Ba18Y11IrMo6O54 (P-1) | HSE06 | calculated bandgap energy 0.96 eV
RbBa7Sc4Nb4O24 (Cm) | r2SCAN | calculated bandgap energy 2.79 eV
ordered Cs0.5Rb0.5Sn0.5Ge0.5I2Br (P21) | r2SCAN+rVV10 | calculated bandgap energy 1.15 eV
Sr2AlSi2O6N (P-421m) | HSE06 | calculated bandgap energy 5.53 eV
CaCdBe(SO4)F4 (I-4m2) | HSEsol | calculated bandgap energy 6.61 eV
GeS (germanium monosulfide) (Pbcn) | HSE06 | calculated bandgap energy 1.58 eV [measured: GeS (Pnma): band gap 1.6 eV]
CaAgMg2GaTe5 (C2221) | HSE06 | calculated bandgap energy 2.11 eV
ordered Mg0.5Hg0.5O (R-3m) | r2SCAN | calculated bandgap energy 2.40 eV
Sr2SnSe3 (C2/m) | HSE06 | calculated bandgap energy 2.42 eV
ordered Ga0.5Al1.5O3 (Imma) | HSE06 | calculated bandgap energy 5.62 eV [measured: Ga0.5Al1.5O3 (alloy, R-3c): band gap 7.88 eV (film, XPS energy-loss onset)]
NaCa3SiS3 (P-42m) | HSE06 | calculated bandgap energy 0.54 eV
Li2MgSnSe4 (Pc) | HSE06 | calculated bandgap energy 2.88 eV [measured: Li2MgSnSe4 (orthorhombic): band gap 2.62 eV]
MgBe4Se2S3 (Imm2) | HSE06 | calculated bandgap energy 3.54 eV
CsMgBi (Pnma) | G0W0 with spin-orbit coupling | calculated bandgap energy 0.43 eV
Li3LuCl6 (C2) | HSE06 | calculated bandgap energy 6.85 eV
SrHgTe2 (I4/mcm) | HSE06 | calculated bandgap energy 1.21 eV